Simulation summary

r²SCAN run on tetragonal AlNiRu2 (space group P4/mmm, #123) finished: V/N = 12.7 Å^3/atom
r²SCAN run on orthorhombic Al6Ru5Pt (space group Cmmm, #65) finished: V/N = 13.3 Å^3/atom
PBEsol run on orthorhombic GaCu2Sr2Ge3 (space group Amm2, #38) finished: V/N = 20.2 Å^3/atom
r2SCAN+D3(BJ) run on monoclinic C12H9NOS2 (space group P21/c, #14), at 2 GPa finished: V/N = 9.6 Å^3/atom; vs observed: C12H9NOS2 (P21/c) at ambient pressure: volume = 11.04 Å³/atom (100 K, diffraction)
PBEsol run on orthorhombic NbW5Ta6 (space group Immm, #71) finished: V/N = 16.7 Å^3/atom
PBEsol run on tetragonal Al5Cu3NiRh (space group P4mm, #99), -1% (100) biaxial strain finished: V/N = 12.6 Å^3/atom
PET-OMat-S (machine-learned potential) run on tetragonal PtRh5Fe2 (space group I4/mmm, #139) finished: V/N = 13.9 Å^3/atom
r2SCAN+rVV10 run on monoclinic MoTaTi2Se8 (space group Cm, #8) finished: V/N = 22.0 Å^3/atom
rev-vdW-DF2 run on orthorhombic Bi2S3 finished: V/N = 25.0 Å^3/atom; vs observed: volume = 25.36 Å³/atom (diffraction)
PET-OMat-S (machine-learned potential) run on rhombohedral In4B3N2As5 (space group R3m, #160) finished: V/N = 18.0 Å^3/atom
PBEsol run on monoclinic Zn3Sr2BaO6 (space group C2, #5) finished: V/N = 15.5 Å^3/atom
PBEsol run on GeIrSi (space group Pnma) finished: V/N = 15.3 Å^3/atom
PET-OMAD-S (machine-learned potential) run on trigonal Zn2Ag2Sr3Sb4 (space group P-3m1, #164) finished: V/N = 27.1 Å^3/atom
r²SCAN run on Ga2PSb (space group P3m1), P3m1 order with 12% unlike pairs finished: V/N = 24.4 Å^3/atom
PBEsol run on hexagonal IrMn3 (space group P63/mmc, #194) finished: V/N = 11.3 Å^3/atom
PBEsol run on tetragonal GaCo7 (space group I4/mmm, #139) finished: V/N = 10.7 Å^3/atom
PET-OMat-S (machine-learned potential) run on tetragonal Al4CuCo2Ru (space group I4/mmm, #139) finished: V/N = 12.5 Å^3/atom
PBEsol run on trigonal ordered Mg0.5Cd0.25Zn0.25S (space group P3m1, #156) finished: V/N = 22.2 Å^3/atom
PBEsol run on orthorhombic Ca3SiO (space group Imma, #74) finished: V/N = 20.2 Å^3/atom; vs observed: Ca3SiO (Pnma): volume = 20.98 Å³/atom (diffraction)
r²SCAN run on orthorhombic Zn3P2O8 (space group Cmce, #64) finished: V/N = 11.2 Å^3/atom; vs observed: Zn3P2O8 (C2/c): volume = 12.80 Å³/atom (diffraction)
Stillinger-Weber (force field) run on Zn2HgS2Te (space group Cm) finished: V/N = 24.3 Å^3/atom
r²SCAN run on orthorhombic AlNiAuMn (space group Pmmm, #47) (remark: not the ground state; doubtful: it relaxed to a cell whose proportions differ from the given one's by over 8%) finished: V/N = 14.1 Å^3/atom
mBEEF run on hexagonal ZrO, at 15 GPa finished: V/N = 12.0 Å^3/atom; vs observed: ZrO (Fm-3m) at ambient pressure: volume = 12.33 Å³/atom (diffraction)
LDA run on tetragonal AlGaZnS4 (space group I-4, #82), at 0.5 GPa finished: V/N = 19.6 Å^3/atom
r²SCAN run on SrPb5Te6 (space group C2/m), -1.5% biaxial strain in the (001) plane finished: V/N = 35.0 Å^3/atom
rev-vdW-DF2 run on monoclinic CaSrSCl2 (space group P2/m, #10) finished: V/N = 27.5 Å^3/atom
HSE06 run on monoclinic ordered PbS0.75Te0.25 (space group C2/m, #12) finished: V/N = 28.4 Å^3/atom
SevenNet-0 (machine-learned potential) run on tetragonal MgSb2O6 (space group P-421m, #113) finished: V/N = 12.0 Å^3/atom; vs observed: MgSb2O6 (P42/mnm): volume = 10.97 Å³/atom (diffraction)
PET-OMat-S (machine-learned potential) run on orthorhombic ZnNiCoZr (space group F222, #22), +3% (110) biaxial strain (remark: doubtful: it relaxed to a cell whose proportions differ from the given one's by over 8%) finished: V/N = 14.3 Å^3/atom
r²SCAN run on tetragonal Sr2Pd4As3Pb (space group P-4m2, #115), -0.75% (110) biaxial strain finished: V/N = 21.1 Å^3/atom
r²SCAN run on triclinic ordered RbAlSe1.5S0.5 (space group P1, #1) finished: V/N = 31.2 Å^3/atom
r2SCAN+rVV10 run on PdPbI6 (space group R-3m) finished: V/N = 40.7 Å^3/atom